| Compound | Symmetry | System | expt. | Functional | Remark | Result |
|---|---|---|---|---|---|---|
| Fr2 H2 Pt1 | #139 | (100) surface, 8.8 Å film | - | MS-PBEl | doubtful: it includes the strain energy of another functional's geometry | surface energy 0.3 J/m2 |
| ZrTe2 | R-3m | sheet, 1 layer | - | r²SCAN+D3(BJ) | - | cleavage energy 0.3 J/m2 |
| Mo1 V2 | - | (110)-oriented film, about 11 Å thick | - | r2SCAN | - | work function 4.8 eV |
| moissanite-6H (SiC) | - | Sn incorporated on the C sublattice (SnC) (site 3 of 3), 1 in 24 | undoped SiC (6H, P63mc): band gap 3.0 eV (300 K) | HSE06 | doubtful: the cell, or its vacuum, may be too small for this result | calculated widest gap near the Fermi level 0.231 eV; calculated gap between filled and empty levels 0.000 eV |
| NpH2 | Fm-3m | - | - | PBEsol | not the ground state | density of states within about 0.2 eV of the Fermi level 1.471 states/eV per atom; mean Fermi velocity 1.364 10⁵ m/s; spin polarisation near the Fermi level 74.91 %; largest spin moment on one atom 2.914 μB |
| Bi5 La8 Si1 | #82 | neutral O interstitial (O_i), 28-atom cell | - | HSE06 | - | density of states within about 0.4 eV of the Fermi level 0.670 states/eV per atom |
| Al2 Hf1 Ti2 | #127 | - | - | r2SCAN | - | formation energy -0.4 eV/atom |
| Cu1 Ir1 Ti4 | #123 | (110) surface, 4.2 Å film | - | LDA | doubtful: it includes the strain energy of another functional's geometry | surface energy 2.5 J/m2 |
| TaCo4Al5 | P4/mmm | (101) surface, 11.1 Å film | - | HSE06 | - | calculated band gap 0.0 eV |
| Hf1 Ni1 Rh1 Sn1 | #216 | neutral Hf on the Ni site (HfNi), 32-atom cell | - | r2SCAN | - | mean outward shift of the defect site's first shell of neighbours 0.094 Å; largest shift of a host atom 0.111 Å |
| Ba1 N2 Zr1 | #129 | - | - | MACE-MPA-0 (machine-learned potential) | - | volume 19 Å³/atom |
| Ag1 O2 Pd1 | #10 | (001) surface, 14.0 Å film | - | r2SCAN | - | calculated band gap 0.0 eV |
| Sr2Pb2S2TeSe | Pm | - | - | r2SCAN | - | energy of mixing from SrPbSSe and SrPbSTe in the R3m structure 12.55 meV/atom |
| Ga6N2P3As | P3m1 | - | - | HSEsol | - | calculated gap between filled and empty levels 0.000 eV |
| Co3 Fe1 Si4 | #146 | Ge incorporated on the Si sublattice (GeSi) (next to 6 Co, 1 Fe and 6 Si), 1 in 16 | - | PBEsol | doubtful | net spin moment of the cell 3.614 μB |
| Ge4 Ni2 Sr1 Y1 | #5 | - | - | r2SCAN | - | density of states within about 0.4 eV of the Fermi level 0.395 states/eV per atom |
| Pb7 S6 Se2 Sn1 | #2 | neutral O interstitial (O_i), 32-atom cell, from the pure elements | - | SevenNet-l3i5 (machine-learned potential) | - | formation energy -0.3 eV |
| Cu1 Ge2 Mn1 Sr1 | #119 | (100) surface, 8.4 Å film | - | r2SCAN | - | work function 3.8 eV |
| Cu4 K2 Se9 Y4 | #12 | neutral K vacancy defect (VK), 38-atom cell | - | HSE06 | - | calculated widest gap near the Fermi level 1.674 eV; calculated gap between filled and empty levels 0.000 eV |
| Ga1 Ge7 Zr4 | #5 | Zn incorporated on the Ga sublattice (ZnGa), 1 in 4 | - | PBEsol | - | substitution energy 0.4 eV |
| β-Lu2Si2O7 | - | Ta incorporated on the Lu sublattice (TaLu), 1 in 6 | undoped Lu2Si2O7 (C2/m): optical gap 7.15 eV (10 K, exciton peak in synchrotron VUV luminescence excitation) | HSE06 | - | calculated widest gap near the Fermi level 4.445 eV; calculated gap between filled and empty levels 1.695 eV; net spin moment of the cell 2 μB |
| Al2 Ga2 Mn3 O12 Y1 | #12 | - | - | r2SCAN | not the ground state | transverse speed of sound in a polycrystal 4.779 km/s; elastic Debye temperature 745.2 K |
| Cl4 F2 Rb2 V1 | #12 | (110) surface, 22.4 Å film | - | r²SCAN+D3(BJ)-ATM | - | net magnetic moment 0.1 μB/atom |
| Ni5 O8 | #12 | - | - | HSE12s | not the ground state | calculated band gap 1.4 eV |
| Al1 Ti8 | #139 | (001) surface, 7.9 Å film | - | r2SCAN | - | work function 3.9 eV |
| Hf1 In1 Pd2 | #123 | (110) surface, 7.1 Å film | bulk Hf1 In1 Pd2 (Heusler, Fm-3m): band gap 0 eV (a metal, no gap) | PBEsol | - | calculated band gap 0.0 eV |
| Ag1 Al5 Co2 Ni1 Rh1 | #38 | - | - | MACE-MPA-0 (machine-learned potential) | - | formation energy -0.6 eV/atom |
| zircon-type LuCrO4 | - | - | - | HSE06 | doubtful: it includes the strain energy of another functional's geometry | formation energy -2.5 eV/atom |
| Ge2 Lu1 O7 Y1 | #5 | - | - | MACE-MPA-0 (machine-learned potential) | - | bulk modulus 126 GPa |
| Al9 Nb1 Ti2 | #139 | neutral Nb on the Ti site (NbTi), 48-atom cell, from the pure elements | - | HSE06 | doubtful: it includes the strain energy of another functional's geometry | formation energy -0.3 eV |
| As2 Au1 Ti6 | #157 | neutral Ti vacancy defect (VTi) (6-fold site), 27-atom cell, from the pure elements | - | HSE06 | doubtful: it includes the strain energy of another functional's geometry | formation energy 1.9 eV |
| Ir5 Mo4 V1 | #123 | (110) surface, 5.8 Å film | - | PBEsol | - | work function 4.8 eV |